{"formula": "ordered W0.5Mo0.5S0.5Te1.5", "sg": "P3m1, no. 156", "case": "uniaxial strain ε = +1.2% along [1-100]", "xc": "rVV10", "remark": "without LO-TO splitting", "highest-frequency Γ mode without LO–TO splitting [cm-1]": 372}
{"formula": "Ti3Ta3Al2C4", "sg": "P-3m1, no. 164", "xc": "rev-vdW-DF2", "density of electronic states g(E) within roughly 0.4 eV on either side of the Fermi level [states/eV per atom]": 0.321}
{"formula": "thortveitite-type Mn2P2O7", "xc": "DFT-LDA", "volume per atom [Å^3/atom]": 11, "experimental value": "volume 11.45 Å³/atom (diffraction)"}
{"formula": "antifluorite K2Te", "xc": "PET-OMAD-S (machine-learned potential)", "volume per atom [Å^3/atom]": 44, "experimental value": "volume 45.15 Å³/atom (diffraction)"}
{"formula": "ordered In0.5Ga0.5N", "sg": "P3m1, no. 156", "xc": "SevenNet-l3i5 (machine-learned potential)", "elastic stiffness constant C44 [GPa]": 55.40, "isotropic Poisson ratio (VRH)": 0.303, "empirically estimated Vickers hardness [GPa]": 9.663, "polycrystalline longitudinal sound velocity [km s⁻¹]": 5.963, "polycrystalline shear wave velocity [km s⁻¹]": 3.173, "elastic-constant Debye temperature TD [K]": 439.2}
{"formula": "SrCu4CTe", "sg": "R3m", "xc": "AM05", "density of electronic states g(E) within roughly 0.2 eV on either side of the Fermi level [states/eV per atom]": 0.324}
{"formula": "Tl3AsSe3", "sg": "R3m", "case": "+2% biaxial strain in the (10-10) plane, other dimensions held", "xc": "DFT (PBE)", "average nearest-neighbor distance [angstrom]": 2.750, "d_min(Se–first shell) [angstrom]": 2.431, "first-shell Se bond distance (max.) [angstrom]": 2.434}
{"formula": "NiSi", "sg": "Pmmn, no. 59", "case": "uniaxial strain ε = -0.75% along [100]", "xc": "DFT (PBEsol)", "remark": "without LO-TO splitting", "highest-frequency Γ mode without LO–TO splitting [cm-1]": 415, "experimental value": "NiSi (Pnma): highest zone-centre phonon 398 cm⁻¹ (film, Raman scattering at room temperature)"}
{"formula": "In2SbBr", "case": "sheet", "xc": "RPBE", "CBM effective mass [m_e]": 0.41}
{"formula": "Fe3Co3S8", "sg": "R-3m, no. 166", "case": "+1.5% isotropic strain within the (0001) plane", "xc": "DFT (PBE)", "volume per atom [Å^3/atom]": 15}
{"formula": "KNaWCl6", "sg": "F-43m, no. 216", "xc": "SevenNet-0 (machine-learned potential)", "remark": "without LO-TO splitting", "highest-frequency Γ mode without LO–TO splitting [cm-1]": 324}
{"formula": "ordered AlP0.5Sb0.5", "sg": "P-4m2, no. 115", "xc": "DFT (PBE)", "elastic stiffness constant C33 [GPa]": 96.52, "elastic stiffness constant C44 [GPa]": 45.01, "isotropic Poisson ratio (VRH)": 0.259, "empirically estimated Vickers hardness [GPa]": 5.466, "polycrystalline longitudinal sound velocity [km s⁻¹]": 5.715, "polycrystalline shear wave velocity [km s⁻¹]": 3.260}
{"formula": "CaCdGeP2", "sg": "P63mc, no. 186", "case": "uniaxial strain ε = +1% along [11-20]", "xc": "DFT (PBEsol)", "volume per atom [Å^3/atom]": 23}
{"formula": "ordered Ta0.25Nb0.75P", "sg": "Pm, no. 6", "case": "uniaxial strain ε = +1% along [001]", "xc": "DFT (PBE)", "volume per atom [Å^3/atom]": 17}
{"formula": "MgCo2O3", "sg": "P3m1, no. 156", "xc": "DFT (PBE)", "remark": "not the ground state", "formation energy from the elements [eV per atom]": -1.3}
{"formula": "MoAu7", "sg": "Im-3m, no. 229", "xc": "DFT (PBEsol)", "density of electronic states g(E) within roughly 0.2 eV on either side of the Fermi level [states/eV per atom]": 0.507, "DOS spin polarization near EF [%]": 10.64, "largest single-site spin moment (m_max) [μ_B]": 2.482}